Simulation summary

Zr3Ta3Mo2Si4 (Amm2), tungsten dopant on a molybdenum site (next to 1 Mo, 4 Si, 6 Ta and 4 Zr), 1 in 4 by GGA-PBEsol -> density of states within about 0.4 eV of the Fermi level 0.636 states/eV per atom
Pb2HfTiO6 (P4mm), neutral hafnium self-interstitial, 30-atom cell by HSE (remark: doubtful) -> theoretical widest gap near the Fermi level 0.924 eV
monoclinic zirconium oxide, (010)-oriented surface, 5.2 Å film by WC -> ionization potential 3.53 eV
HfFeGe (P-62m) by GGA-PBEsol (remark: doubtful) -> net moment 0.08 μB per atom
BaAl2Si2 (Pnma), (010)-oriented surface, 8.5 Å film by PET-OMAD-S (machine-learned potential) -> surface energy 0.84 J/m²
La2InGaO6 (R-3) by SevenNet-0 (machine-learned potential) (remark: doubtful: the cell and its end members may not have kept one structure) -> energy of mixing from LaGaO3 and LaInO3 in the R-3c structure 10.09 meV/atom
In2AlGaS6 (R3) by HSE06@PBE -> theoretical band gap 1.89 eV
In2SeS (P3m1), sheet, 1 layer by PBE+D3 -> mean electron mass 0.21 electron masses
PtPd5Si3 (Amm2), (010)-oriented surface, 16.8 Å film by GGA-PBE -> work function 4.66 eV
Sc2InGaO6 (R3), neutral indium-on-scandium antisite defect (site 1 of 2), 40-atom cell by GGA-PBE -> mean outward shift of the defect site's first shell of neighbours 0.049 Å, largest shift of a host atom 0.069 Å
rocksalt magnesium monoxide by PBEsol+D3(BJ) -> volume 9.1 Å³ per atom [experiment: volume 9.34 Å³/atom (diffraction)]
Mg2SSe (P3m1), (11-20)-oriented surface, 12.5 Å film by HSE06@PBE -> theoretical smallest direct gap 3.896 eV